- ScTe (scandium monotelluride) (P6<sub>3</sub>/mmc, no. 194), (11-20) face, 6.1 Å film: hybrid DFT (HSE06) (remark: doubtful: it includes the strain energy of another functional's geometry) surface energy 0.68 J/m2
- Rb<sub>2</sub>CaBr<sub>4</sub> (C2/m, no. 12), S<sub>Br</sub> defect (next to 2 Ca), 1 in 20: DFT (r2SCAN) total spin moment m<sub>s</sub> of the cell 1 Bohr magnetons
- Sn<sub>3</sub>GeO<sub>8</sub> (Cm, no. 8), neutral Ge<sub>Sn</sub> defect (site 3 of 3), 36-atom cell, from the pure elements: DFT (r2SCAN) E<sub>f</sub> 0.38 eV
- rock-salt yttrium phosphide, S<sub>P</sub> defect, 1 in 16: DFT (r2SCAN) a-axis length 5.673 Å, doped-site bond distance d<sub>avg</sub>, averaged over the 6 nearest neighbours 2.870 Å, change in cell volume per atom -0.465 %
- Ir<sub>2</sub>AgPt<sub>3</sub>Ni<sub>2</sub>Al<sub>8</sub> (Amm2, no. 38): vdW-DF2 computed bandgap 0.00 eV
- Ca<sub>2</sub>Pd<sub>3</sub>Sb<sub>4</sub> (I4/mmm, no. 139): rev-vdW-DF2 electronic density of states near the Fermi level (within about 0.4 eV) 0.413 states/eV per atom
- CaPdBi (Pnma, no. 62), (100) face, 11.1 Å film: DFT (r2SCAN) (remark: doubtful: the cells may differ in a second way, such as a distortion that only some of them made, so their differences needn't come from the stated change) electronic density of states near the Fermi level (within about 0.2 eV) 0.458 states/eV per atom
- Ba<sub>4</sub>SnGeP<sub>4</sub> (P2<sub>1</sub>, no. 4): DFT (r2SCAN) density ρ 4.624 g/cm³, average nearest-neighbor distance 2.715 Å, a-axis length 7.627 Å, b 9.694 Å, unit-cell parameter c 8.709 Å, β angle of the conventional unit cell 105.4 deg
- TiPd<sub>6</sub>Bi (P4/mmm, no. 123), neutral V<sub>Ti</sub> defect, 32-atom cell: hybrid DFT (HSE06) electronic density of states near the Fermi level (within about 0.4 eV) 0.294 states/eV per atom
- Zr4S5SeTe2 (Pm): DFT (LDA) electronic density of states near the Fermi level (within about 0.4 eV) 0.210 states/eV per atom
- Ti<sub>5</sub>Te<sub>4</sub> (I4/m, no. 87), Ce<sub>Ti</sub> defect (12-fold site), 1 in 15: DFT (PBEsol) a-axis length 10.19 Å, unit-cell parameter c 3.635 Å, doped-site bond distance d<sub>avg</sub>, averaged over the 12 nearest neighbours 2.952 Å, change in cell volume per atom 1.580 %
- Li2NiO3 (C2/m), (010) surface, 4.2 Å film: DFT (PBEsol) largest single-site spin moment (m<sub>max</sub>) 0.959 Bohr magnetons
- BaZn<sub>2</sub>InSn (P4/nmm, no. 129): hybrid DFT (HSE06) (remark: doubtful: it includes the strain energy of another functional's geometry) formation energy -0.44 eV/atom
- CuFeSb (R-3m, no. 166): SOGGA electronic density of states near the Fermi level (within about 0.4 eV) 0.767 states/eV per atom, spin polarization near the Fermi level -40.15 %, largest single-site spin moment (m<sub>max</sub>) 1.783 Bohr magnetons; vs experiment: CuFeSb (P4/nmm): ordered moment 1.5 μB (for Fe, neutron powder diffraction)
- Ni4Zn (I4/m), (101) surface, 8.9 Å film: hybrid DFT (HSE06) electronic density of states near the Fermi level (within about 0.2 eV) 0.245 states/eV per atom, spin polarization near the Fermi level 10.37 %, largest single-site spin moment (m<sub>max</sub>) 0.945 Bohr magnetons
- Pt<sub>2</sub>NiCu<sub>3</sub> (C2/m, no. 12), (100) face, 11.7 Å film: PET-OMat-S (machine-learned potential) surface energy 1.90 J/m2